DFT (LDA) predicts that tetragonal NpRu2Si2 [No. 139] has a cell volume per atom of 15.7 Å³/atom. In experiments on it, the volume is 16.33 Å³/atom (diffraction).
hybrid DFT (HSE06) predicts that LuYO4 [Cm] has a calculated minimum vertical band gap of 5.966 eV.
BEEF-vdW gives rhombohedral AcHO (10-10) [No. 166] (7.2 Å thick film) an ionisation energy of 4.66 eV.
DFT-PBEsol gives monoclinic HfO6V2 (110) [No. 12] (12.9 Å thick film) an ionisation energy of 4.70 eV.